Computed values

Crystal, Space group, Case, Theory, Remark, Result, observed
Ti5Co4Al, P4/mmm, -, EAM (force field), doubtful: it relaxed to a cell whose proportions differ from the given one's by over 8%, bulk modulus 119 GPa, -
PbSe, P-3m1, "neutral Se vacancy, 36-atom cell, Pb-rich", rSCAN, "doubtful: the cells may differ in a second way, such as a distortion that only some of them made, so their differences needn't come from the stated change", formation energy 0.80 eV, -
Ca-Ir-Pt compound Ca4IrPt, No. 15, -, r2SCAN, -, density of states within about 0.4 eV of the Fermi level 0.419 states/eV per atom, -
Y-Zn-Al compound Y3ZnAl2, No. 164, "(10-10) slab, t_film = 4.4 Å", HSE06, doubtful: it includes the strain energy of another functional's geometry, surface energy 1.26 J/m2, -
Ti-Mn-Ir-Sn compound TiMnIrSn, No. 216, "neutral Ir antisite on the Mn site (Ir_Mn), 32-atom supercell", r2SCAN, -, mean outward shift of the defect site's first shell of neighbours 0.025 Å; largest shift of a host atom 0.029 Å, -
Nb-Mn-Rh compound NbMnRh6, No. 123, "neutral Mn monovacancy (V_Mn), 32-atom supercell", PBEsol, -, density of states within about 0.4 eV of the Fermi level 0.998 states/eV per atom; spin polarisation near the Fermi level 15.61 %; net spin moment of the cell 8.039 μB; largest spin moment on one atom 3.084 μB, -
TaMo2S3Se3, No. 8, "neutral Se interstitial (Se_i), 27-atom supercell", HSE06+D3(BJ), -, density of states within about 0.4 eV of the Fermi level 0.153 states/eV per atom, -
K2ZrF6 (potassium zirconium fluoride), No. 15, -, PET-MAD-S 1.6 (machine-learned potential), -, formation energy -3.73 eV/atom, -
ZrTiV4Ge4 (zirconium titanium vanadium germanide), No. 83, -, r2SCAN+rVV10, doubtful: it includes the strain energy of another functional's geometry, formation energy -0.41 eV/atom, -
Mg-Pt-Pd compound MgPt5Pd2, No. 139, "(100) slab, t_film = 9.7 Å", BEEF-vdW, -, work function 5.34 eV, -
Y4Si3GeO14, P21, -, HSE06, -, formation energy -3.21 eV/atom, -
Mg-In-Ga compound Mg5In6Ga, No. 71, "(001) slab, t_film = 6.7 Å", HSE06, -, work function 4.00 eV, -
La2Zn2In, P4/mbm, "(100) surface, 14.4 Å film", HSE06, doubtful: it includes the strain energy of another functional's geometry, surface energy 0.93 J/m2, -
Mn-Au-Ag compound MnAu4Ag, No. 123, -, PBEsol+DMFT, not the ground state, largest lasting moment of a d shell in the paramagnet 3.939 μB; largest instantaneous moment of a d shell 4.019 μB, -
TiNb2Ge2, P4/mbm, "neutral Ti vacancy, 30-atom cell", r2SCAN, -, density of states within about 0.4 eV of the Fermi level 0.432 states/eV per atom, -
Co2Ni2PdSi10 (cobalt nickel palladium silicide), No. 44, -, PET-OMat-S (machine-learned potential), -, bulk modulus 147 GPa, -
Cd4S3Te, Cm, -, BLYP, doubtful: it includes the strain energy of another functional's geometry, formation energy -0.62 eV/atom, -
Co-Ga-Al compound Co6Ga5Al, No. 65, "(010) slab, t_film = 12.0 Å", HSE06, -, work function 4.77 eV, -
hexagonal GeSb4Te7, No. 164, "Ir replacing Ge (Ir_Ge), 1 in every 4 substituted", HSE06, doubtful: it includes the strain energy of another functional's geometry, substitution energy 0.46 eV, -
Li2BrI, No. 122, "(110) slab, t_film = 8.6 Å", HSE06, -, mean distance to the nearest neighbour 2.523 Å; distance between the film's outermost nuclei 6.841 Å; shortest distance between two atoms 2.416 Å, -
MgPt5As (magnesium platinum arsenide), No. 123, "Cd replacing Mg (Cd_Mg), 1 in every 4 substituted", r2SCAN, -, density of states within about 0.4 eV of the Fermi level 0.421 states/eV per atom, -
Ti5Sn3, P63/mcm, "Y substituting for Sn, 1 in 12", PBEsol, -, substitution energy 3.03 eV, -
W2MoSi5C8, No. 160, -, rSCAN, -, density of states within about 0.4 eV of the Fermi level 0.312 states/eV per atom, -
V2MnPd6, C2/m, "(001) surface, 7.7 Å film", TM, doubtful: it includes the strain energy of another functional's geometry, surface energy 2.34 J/m2, -
MgZn4S3Te2, No. 8, "neutral interstitial Cu (Cu_i), pure-element reservoirs, 30-atom supercell", PBEsol, -, formation energy 1.70 eV, -
HfPdSi (hafnium palladium silicide), No. 62, -, r2SCAN, -, lattice constant a 6.563 Å; lattice constant b 3.870 Å; lattice constant c 7.554 Å, "a = 6.57, b = 3.874, c = 7.565 Å (diffraction, on the paper's own axes)"
Hf3Ni2Si4 (hafnium nickel silicide), No. 12, "Ge replacing Si (Ge_Si) (3-fold site), 1 in every 12 substituted", PBEsol, -, density of states within about 0.4 eV of the Fermi level 0.372 states/eV per atom, -
Mg2PbF6 (magnesium lead fluoride), No. 162, "(11-20) slab, t_film = 10.6 Å", HSE06, -, ionization potential 8.64 eV, -
TaPd9InGa, I4/mmm, -, r2SCAN, -, formation energy -0.50 eV/atom, -
Zr-Nb-Ga compound ZrNbGa, No. 129, "(100) slab, t_film = 3.8 Å", r2SCAN, -, work function 3.78 eV, -
Cd2Zn2Se3Te, Pm, "neutral Cd-on-Te antisite (next to 1 Cd and 3 Zn), 32-atom cell", HSE06, -, computed widest gap near the Fermi level 0.459 eV; computed gap between filled and empty levels 0.459 eV, -
SrRuIrGa2, I-4m2, "(100) surface, 8.5 Å film", PBEsol, -, work function 3.89 eV, -